DFT results

SCAN predicts that Zn2SeTe (R3m) (remark: doubtful: it includes the strain energy of another functional's geometry) has a formation energy of -0.61 eV per atom.
rev-vdW-DF2 gives FeCoTe2 (P-3m1, no. 164) a D(E) averaged from about 0.4 eV below to about 0.4 eV above EF of 1.063 states/eV per atom.
PBEsol gives La3Zn2Si (P4/mmm, no. 123) a bulk modulus B0 of 55 GPa.
In experiments on CdSO4 (Pmn21), a = 6.558, b = 4.698, c = 4.719 Å (diffraction, on the paper's own axes). In experiments on CdSO4 (Pmn21) at ambient pressure, the density is 4.691 g/cm³ (293 K). r²SCAN predicts that α-CdSO4 (Pmn21) (at 2 GPa) has a length of lattice vector a of 6.586 Å, a b lattice parameter of 4.644 Å, a unit-cell edge length c of 4.676 Å, a theoretical density of 4.841 g/cm^3, an average distance from each atom to its closest neighbor of 1.601 Å and a shortest S–neighbor distance in the first coordination shell of 1.469 Å.
AM05 gives Ta2Cu (I4/mmm, no. 139) (remark: without LO-TO splitting) a highest Γ-point phonon frequency of 207 cm-1.
mBEEF gives ScAlN2 (I41/amd) (-4.5% biaxial strain in the (110) plane, other dimensions held) an energy difference ΔE with respect to the unstrained lattice of 85.72 meV per atom and an average of the two in-plane principal stresses (tension taken as positive) of -33.90 GPa.
PBEsol predicts that Sr2InSbO6 (C2/m, no. 12) has a bulk modulus B0 of 146 GPa.
Experiment gives AuCu (tetra-auricupride, P4/mmm) a density of 15.03 g/cm³. r²SCAN gives AuCu (Pm-3m, no. 221) a theoretical density of 14.92 g/cm^3, an average distance from each atom to its closest neighbor of 2.661 Å, a length of lattice vector a of 3.072 Å and a mean distance d_avg of the 8 nearest atoms from the Au site of 2.661 Å.